Formula	Symmetry	Case	Method	Remark	Result	experiment
Ni<sub>2</sub>SnSe<sub>3</sub>	P-3m1, trigonal	-	r²SCAN	-	formation energy -0.33 eV/atom	-
Zn<sub>4</sub>AuCa<sub>2</sub>Si<sub>3</sub>	P-4m2, tetragonal	neutral Si vacancy (V<sub>Si</sub>) (8-fold site), vs. pure elements, 30 atoms/cell	r²SCAN+SOC	doubtful: it includes the strain energy of another functional's geometry	formation energy 1.21 eV	-
SnRhY<sub>2</sub>	P2<sub>1</sub>/m, monoclinic	(100) surface plane, 11.6 Å thin film	optB88-vdW	-	work function 3.89 eV	-
MoSi2-type AlCr<sub>2</sub>	-	W replacing Cr (W<sub>Cr</sub>), 1/18 substitution	PET-OMat-S (machine-learned potential)	-	substitution energy 0.55 eV	-
MnZrGe<sub>2</sub>	P4/nmm, tetragonal	(100) surface plane, 11.2 Å thin film	LDA	doubtful: it includes the strain energy of another functional's geometry	surface energy 2.34 J/m2	-
cubic Laves phase Cr<sub>2</sub>Nb	-	Pb replacing Nb (Pb<sub>Nb</sub>), 1/8 substitution	PET-OMAD-S (machine-learned potential)	-	substitution energy 1.58 eV	-
InIr<sub>4</sub>Se<sub>8</sub>	I-4m2, tetragonal	Pt replacing Ir (Pt<sub>Ir</sub>), 1/8 substitution	MACE-MPA-0 (machine-learned potential)	-	substitution energy -0.25 eV	-
AlInPSb	Cc, monoclinic	-	PET-OMat-S (machine-learned potential)	-	lowest optical phonon at the zone centre (negative if imaginary) 58.65 cm⁻¹	-
Ni<sub>2</sub>PdTi<sub>3</sub>	P4/mmm, tetragonal	-	HSE	doubtful: it includes the strain energy of another functional's geometry	formation energy -0.35 eV/atom	-
SrLa2InN	P2/m	Fe substituting for In, 1 in 6	GGA-PBEsol	-	substitution energy 2.74 eV	-
Y<sub>2</sub>SrS<sub>3</sub>	P-3m1, trigonal	(11-20) surface plane, 4.0 Å thin film	r²SCAN+SOC	-	work function 2.22 eV	-
CuAl2O4	I41/amd	Sn substituting for Cu, 1 in 4	r²SCAN	doubtful: it includes the strain energy of another functional's geometry	substitution energy -1.89 eV	-
ZnRh<sub>3</sub>Ca<sub>2</sub>	R-3m, rhombohedral	neutral Rh vacancy (V<sub>Rh</sub>), periodic cell with 24 atoms	HSE	-	density of states within about 0.4 eV of the Fermi level 0.383 states/eV per atom	-
Zn<sub>8</sub>SeTe<sub>7</sub>	P3m1, trigonal	neutral Te vacancy (V<sub>Te</sub>) (site 2 of 7), vs. pure elements, 48 atoms/cell	SevenNet-0 (machine-learned potential)	-	formation energy 2.68 eV	-
L21 AlCo<sub>2</sub>Ta	-	Hg replacing Al (Hg<sub>Al</sub>), 1/8 substitution	r²SCAN	-	density of states within about 0.4 eV of the Fermi level 0.264 states/eV per atom; spin polarisation near the Fermi level 81.97 %; net spin moment of the cell 15 μB; largest spin moment on one atom 1.138 μB	-
ZrO<sub>2</sub>	-	film with its surfaces parallel to the (110) planes, ≈7 Å thick, Zr → W substitution at the outermost Zr sites	r²SCAN	-	electron affinity 4.45 eV	-
Al<sub>4</sub>NiLaGe<sub>2</sub>	R-3m, rhombohedral	neutral Ge vacancy (V<sub>Ge</sub>), periodic cell with 32 atoms	HSE	-	density of states within about 0.4 eV of the Fermi level 0.221 states/eV per atom	-
SbSeCl	R-3m, rhombohedral	two-dimensional (2D) nanosheet, 5-layer	HSE06+D3	doubtful	electron affinity 5.25 eV	-
Ba<sub>2</sub>SbAs<sub>3</sub>P<sub>2</sub>	P1, triclinic	-	PET-OMAD-S (machine-learned potential)	-	volume 27.3 Å³/atom	-
Al<sub>4</sub>Ga<sub>3</sub>P<sub>6</sub>As	R3m, rhombohedral	neutral Al vacancy (V<sub>Al</sub>) (site 4 of 4), periodic cell with 42 atoms	r²SCAN	doubtful: the moment doesn't fit the electron count, so bands are partly filled on this k-mesh	net spin moment of the cell 2.75 μB; largest spin moment on one atom 0.393 μB	-
Ir<sub>2</sub>O<sub>2</sub>F<sub>3</sub>	C2/c, monoclinic	(001) surface plane, 10.8 Å thin film	LDA	-	work function 6.24 eV	-
C49 TiSi<sub>2</sub>	-	-	r²SCAN	-	volume 14.2 Å³/atom	TiSi2 (Fddd): volume = 14.14 Å³/atom (diffraction)
AlSr<sub>3</sub>O<sub>4</sub>H	I4/mcm, tetragonal	neutral Sr vacancy (V<sub>Sr</sub>) (10-fold site), periodic cell with 36 atoms	r²SCAN	doubtful: the moment doesn't fit the electron count, so bands are partly filled on this k-mesh	net spin moment of the cell 1.86 μB; largest spin moment on one atom 0.169 μB	-
Mo<sub>3</sub>W<sub>6</sub>Nb<sub>2</sub>	C2/m, monoclinic	(110) surface plane, 13.2 Å thin film	r²SCAN	-	mean distance to the nearest neighbour 2.689 Å; distance between the film's outermost nuclei 12.72 Å; shortest distance between two atoms 2.618 Å	-
NiSiO<sub>3</sub>	C2/c, monoclinic	-	r²SCAN+rVV10	-	formation energy -2.29 eV/atom	-
Pt<sub>4</sub>MoHfSi<sub>6</sub>	Pm, monoclinic	neutral Pt vacancy (V<sub>Pt</sub>) (site 1 of 4), periodic cell with 24 atoms	HSE	-	density of states within about 0.4 eV of the Fermi level 0.221 states/eV per atom	-
Mn<sub>3</sub>As	P2<sub>1</sub>/m, monoclinic	Al replacing As (Al<sub>As</sub>), 1/8 substitution	r²SCAN+rVV10	doubtful: the run may have ended in a false, metastable or unconverged electronic or spin state	density of states within about 0.4 eV of the Fermi level 0.577 states/eV per atom; spin polarisation near the Fermi level -31.55 %; net spin moment of the cell 25.57 μB	-
SnSr<sub>2</sub>	-	film with its surfaces parallel to the (001) planes, ≈10 Å thick, Sr → Eu substitution at the outermost Sr sites	GGA-PBEsol	-	ionization energy 2.66 eV	-
Ni<sub>3</sub>PdSe<sub>6</sub>	R3, rhombohedral	neutral Se vacancy (V<sub>Se</sub>) (site 2 of 2), vs. pure elements, 30 atoms/cell	MACE-MPA-0 (machine-learned potential)	-	formation energy 0.93 eV	-
Mn<sub>2</sub>Cu<sub>2</sub>Ca<sub>3</sub>As<sub>4</sub>	P-3m1, trigonal	Zn replacing As (Zn<sub>As</sub>) (3-fold site), 1/12 substitution	r²SCAN	-	density of states within about 0.4 eV of the Fermi level 0.184 states/eV per atom; spin polarisation near the Fermi level 10.57 %; largest spin moment on one atom 4.170 μB	-
Mg4AgGa5	P4/mmm	(101) surface, 6.0 Å film	HSE	-	theoretical band gap 0.00 eV	-
RuMnCaSi<sub>2</sub>	I-4m2, tetragonal	(100) surface plane, 6.0 Å thin film	GGA-PBEsol	-	surface energy 1.96 J/m2	-